{"formula": "LN-type ZnTiO3", "case": "+3.6% uniaxial deformation along [0001], cell otherwise fixed", "xc": "DFT-HSE06", "computed minimum direct energy gap [eV]": 4.729, "strain energy [meV/atom]": 9.663, "uniaxial stress (tension positive) [GPa]": 8.753, "experiment": "unstrained ZnTiO3 (R-3): band gap = 3.1 eV"}
{"formula": "Pt4GeTe5", "sg": "R-3m", "case": "-1.2% biaxial strain in the (11-20) plane", "xc": "DFT-HSE06", "average DOS within approximately ±0.2 eV of the Fermi level [states/eV per atom]": 0.398}
{"formula": "Cu4ZrSnSe6", "sg": "No. 8", "xc": "MACE-MPA-0 (machine-learned potential)", "softest optical mode frequency at q = 0 (negative if unstable) [cm⁻¹]": 34.21}
{"formula": "Pb4Fe3O8Cl", "sg": "No. 123", "xc": "DFT-r2SCAN", "V/N [Å³ per atom]": 14.8, "experiment": "Pb4Fe3O8Cl (P4mm): volume = 14.70 Å³/atom (diffraction)"}
{"formula": "Sr2TiRuO6", "sg": "No. 225", "xc": "DFT-r2SCAN", "density [g cm⁻³]": 5.812, "mean nearest-neighbour distance [Å]": 2.113, "lattice constant a [Å]": 7.831, "average distance from the Ru site to its 6 nearest neighbors [Å]": 1.969}
{"formula": "Ti6IrBi", "sg": "No. 200", "xc": "vdW-DF-C09", "V/N [Å³ per atom]": 16.6}
{"formula": "Sc4ZrN5", "sg": "I4/m", "xc": "DFT-PBEsol", "single-crystal elastic constant C33 [GPa]": 473.9, "single-crystal elastic constant C44 [GPa]": 170.9, "polycrystalline Poisson's ratio ν (Hill average)": 0.194, "longitudinal wave velocity of the polycrystalline aggregate [km/s]": 9.543, "shear sound speed (polycrystalline) [km/s]": 5.883, "Debye temperature from elastic constants [K]": 862.5}
{"formula": "FrLiHgS2", "sg": "No. 119", "xc": "DFT-PBEsol", "remark": "doubtful", "relative permittivity ε_r (electronic contribution, averaged over directions)": 5.989, "orientationally averaged refractive index in the long-wavelength limit": 2.447}
{"formula": "CrMo3C2N2", "sg": "No. 187", "xc": "revTPSS", "heat of formation [eV/atom]": -0.30}
{"formula": "Ag3POS3", "sg": "No. 8", "xc": "MACE-MPA-0 (machine-learned potential)", "V/N [Å³ per atom]": 21.2}
{"formula": "InGaSe2", "sg": "P4/mmm", "xc": "DFT-r2SCAN", "V/N [Å³ per atom]": 23.0}
{"formula": "C6H22F4N2Sn", "sg": "No. 2", "xc": "mBEEF", "remark": "doubtful: it includes the strain energy of another functional's geometry", "heat of formation [eV/atom]": -0.57}
{"formula": "TaMo2S4", "sg": "No. 12", "xc": "DFT-PBEsol", "heat of formation [eV/atom]": -0.86}
{"formula": "D022 VNi3", "xc": "HISS", "average DOS within approximately ±0.2 eV of the Fermi level [states/eV per atom]": 0.335, "Fermi velocity averaged over the Fermi surface [10⁵ m/s]": 4.857}
{"formula": "Au2SnSb", "sg": "P4/mmm", "case": "+1.6% uniaxial strain along [110]", "xc": "PBEsol+D3", "average DOS within approximately ±0.2 eV of the Fermi level [states/eV per atom]": 0.456, "Fermi velocity averaged over the Fermi surface [10⁵ m/s]": 11.12}
{"formula": "Ni2In-type Cu2In", "xc": "LAK", "average DOS within approximately ±0.2 eV of the Fermi level [states/eV per atom]": 0.162}
{"formula": "Ag2Ge4O9", "sg": "No. 29", "xc": "SevenNet-0 (machine-learned potential)", "B_0 [GPa]": 40}
{"formula": "ScPt2Pb", "sg": "No. 63", "xc": "HSE03", "average DOS within approximately ±0.2 eV of the Fermi level [states/eV per atom]": 0.371}
{"formula": "scheelite-type CaMoO4", "sg": "I41/a", "case": "-1% biaxial strain in the (001) plane", "xc": "DFT-PBEsol", "strain perpendicular to the (001) plane [%]": 0.803}
{"formula": "Co3Pd", "sg": "No. 187", "case": "with the lattice vectors of Co3Ni", "xc": "PBEsol+DMFT", "maximum long-time d-shell magnetic moment in the paramagnetic phase [μB]": 0.775, "maximum instantaneous local moment of a d shell [μB]": 1.602, "quasiparticle mass enhancement 1/Z": 2.024}
{"formula": "51R-SiC", "case": "+1.2% uniaxial deformation along [0001]", "xc": "Tersoff (force field)", "V/N [Å³ per atom]": 10.2, "experiment": "unstrained SiC (51-layer polytype, R3m): volume = 10.34 Å³/atom (diffraction)"}
{"formula": "C12H4N4S3", "sg": "No. 33", "case": "P = 3 GPa", "xc": "r²SCAN+rVV10", "computed minimum direct energy gap [eV]": 1.271}
{"formula": "GaO", "sg": "No. 44", "xc": "DFT (LDA)", "V/N [Å³ per atom]": 15.1}
{"formula": "Sm4SbSe3", "sg": "No. 139", "case": "biaxial ε_∥ = -2%, (001) plane", "xc": "DFT-r2SCAN", "remark": "doubtful: the run may have ended in a false, metastable or unconverged electronic or spin state", "average DOS within approximately ±0.2 eV of the Fermi level [states/eV per atom]": 1.814, "spin polarisation in the vicinity of the Fermi level [%]": 97.97, "highest spin moment of any atom [μB]": 5.678, "strain energy [meV/atom]": 24.38, "average in-plane stress (σ_xx + σ_yy)/2 (tensile > 0) [GPa]": -2.957}